rSCAN predicts that C15 Co$_{2}$Zr (No. 227) (FM state) (remark: doubtful: it includes the strain energy of another functional's geometry) has an enthalpy of formation of -0.2 eV/atom. When Co2Zr (Fd-3m) is measured, the formation enthalpy is -107 kJ/mol (298 K, direct synthesis calorimetry).
DFT-LDA predicts that N$_{3}$P$_{2}$Y$_{5}$ (No. 166) has an enthalpy of formation of -1.8 eV/atom.
DFT-LDA gives Ag$_{4}$In$_{7}$Sn (No. 215) an enthalpy of formation of 0.0 eV/atom.
WC gives Al$_{2}$C$_{2}$Ca (No. 10) an enthalpy of formation of 0.2 eV/atom.
optB86b-vdW gives C$_{3}$Nb$_{2}$Si$_{3}$Sn$_{2}$ (No. 160) (remark: doubtful: it includes the strain energy of another functional's geometry) an enthalpy of formation of 0.4 eV/atom.
r²SCAN+rVV10 gives CHf$_{2}$N$_{2}$V (No. 156) (remark: doubtful: it includes the strain energy of another functional's geometry) an enthalpy of formation of -1.5 eV/atom.
r2SCAN meta-GGA gives Co$_{7}$Ge$_{2}$Si$_{2}$ (No. 156) (remark: doubtful: it includes the strain energy of another functional's geometry) an enthalpy of formation of -0.1 eV/atom.
r²SCAN+SOC predicts that MoW (No. 65) (remark: doubtful: it includes the strain energy of another functional's geometry) has an enthalpy of formation of 0.0 eV/atom.
DFT (PBEsol) gives Co$_{6}$LiP$_{4}$ (No. 187) an enthalpy of formation of -0.8 eV/atom.
PET-OMat-S (machine-learned potential) gives Ce$_{4}$Fe$_{3}$MnSi$_{4}$ (No. 115) an enthalpy of formation of -0.6 eV/atom.
DFT (PBE) predicts that Zn2HgSTe2 (P3m1) has an enthalpy of formation of -0.4 eV/atom.
DFT (PBEsol) gives O$_{4}$SnZn$_{3}$ (No. 8) an enthalpy of formation of -1.3 eV/atom.
DFT (PBEsol) gives Al$_{2}$BLuO$_{6}$ (No. 155) (remark: doubtful) an enthalpy of formation of -2.7 eV/atom.
rev-vdW-DF2 predicts that SSeSn$_{2}$ (No. 38) has an enthalpy of formation of -0.5 eV/atom.
DFT-LDA predicts that Ag$_{2}$ClI (No. 38) (remark: doubtful: it relaxed to a cell whose proportions differ from the given one's by over 8%) has an enthalpy of formation of -0.5 eV/atom.
DFT (PBEsol) gives Mg$_{2}$PdPt (No. 12) (remark: doubtful: it includes the strain energy of another functional's geometry) an enthalpy of formation of -0.5 eV/atom.